Computed values

* CrO3 (Ama2), -1.2% biaxial strain in the (001) plane: r2SCAN+rVV10 energy relative to the unstrained cell 0.848 meV/atom, mean in-plane stress, positive in tension -0.878 GPa
* W2MoO9 (Cmmm): SevenNet-l3i5 (machine-learned potential) shear modulus (Hill average) 98.02 GPa, Young's modulus (Hill average) 243.4 GPa, Poisson's ratio (Hill average) 0.241, longitudinal speed of sound in a polycrystal 7.311 km/s, transverse speed of sound in a polycrystal 4.269 km/s, elastic Debye temperature 563.7 K
* GaAl2P3 (No. 156), (11-20) in-plane biaxial strain of -0.5%: PET-OMAD-S (machine-learned potential) volume 20.2 Å³ per atom
* CdMnTe2 (No. 8), (001) in-plane biaxial strain of -0.75%: CHGNet 0.3.0 (machine-learned potential) volume 34.0 Å³ per atom
* CoNi3Al4 (No. 166), (0001) in-plane biaxial strain of +1.5%: EAM (force field) volume 11.7 Å³ per atom
* gamma-silver(I) iodide: GGA-PBEsol volume 33.5 Å³ per atom [experiment: volume 34.31 Å³/atom (diffraction)]
* Sb4AlP2As3 (No. 119), in the In4AlP2As3 lattice: GGA-PBEsol mean distance to the nearest neighbour 2.506 Å, mean distance from the Sb site to its 4 nearest neighbours 2.613 Å
* AuTlH4 (No. 65): GGA-PBE density of states within about 0.2 eV of the Fermi level 0.084 states/eV per atom
* InGa2As3 (P3m1), -0.8% biaxial strain in the (10-10) plane: GGA-PBEsol (remark: without LO-TO splitting) highest zone-center phonon frequency 258 cm⁻¹
* SnGeSb4Te8 (R-3m): rVV10 volume 33.3 Å³ per atom
* TaSbO5 (No. 6): AM05 theoretical smallest direct gap 1.792 eV
* CdI2-type zirconium diselenide: optB88-vdW energy relative to the P21/c structure -88.74 meV/atom
* low cristobalite (silicon dioxide), under +0.75% shear between [110] and [001]: GGA-PBEsol mean distance to the nearest neighbour 1.618 Å, shortest distance from Si to its first shell of neighbours 1.618 Å, longest distance from Si to its first shell of neighbours 1.620 Å
* gamma-tellurium dioxide (No. 19), (001) in-plane biaxial strain of +0.75%: GGA-PBE lattice constant a 4.510 Å, lattice constant b 5.149 Å, lattice constant c 8.790 Å, density 5.193 g/cm³, mean distance to the nearest neighbour 1.899 Å, shortest distance from O to its first shell of neighbours 1.881 Å [experiment: TeO2 (P212121): a = 4.343 Å (single crystal, 296 K, single-crystal X-ray diffraction, on the paper's own axes); unstrained TeO2 (paratellurite, P41212): density 6 g/cm³ (293 K)]
* Sr4WCr3O12 (P4/mmm): PBE+U lattice constant a 5.562 Å, lattice constant c 7.970 Å
* wurtzite gallium(III) nitride (No. 186): PET-OMAD-S (machine-learned potential) formation energy -0.61 eV per atom [experiment: formation enthalpy -160 kJ/mol, or -0.85 eV/atom]
* Mg4GeBr4 (No. 215): HSE theoretical band gap 1.35 eV
* ZrTaNb4N6 (No. 12), external pressure of 5 GPa: GGA-PBEsol volume 10.6 Å³ per atom
* cubic cesium lead trifluoride (No. 221): MACE-MPA-0 (machine-learned potential) (remark: without LO-TO splitting) highest zone-center phonon frequency 133 cm⁻¹
* Hf2GeSiO8 (No. 82), uniaxial [100] strain of -3%: MACE-MPA-0 (machine-learned potential) energy relative to the unstrained cell 8.890 meV/atom, uniaxial stress, positive in tension -9.038 GPa
* Al4AsSb3 (Cm), +1.5% biaxial strain in the (010) plane: RPBE theoretical band gap 0.76 eV
* InAlN2 (No. 156), +2% uniaxial deformation along [0001], cell otherwise fixed: WC energy relative to the unstrained cell 4.989 meV/atom, uniaxial stress, positive in tension 6.447 GPa
* GeSiO4 (No. 5), (001) in-plane biaxial strain of +1.6%: GGA-PBEsol (remark: doubtful) hole mass (harmonic mean over directions) 3.572 m_e
* NaBr (sodium bromide) (No. 221): PW91 mean electron effective mass 0.29 electron masses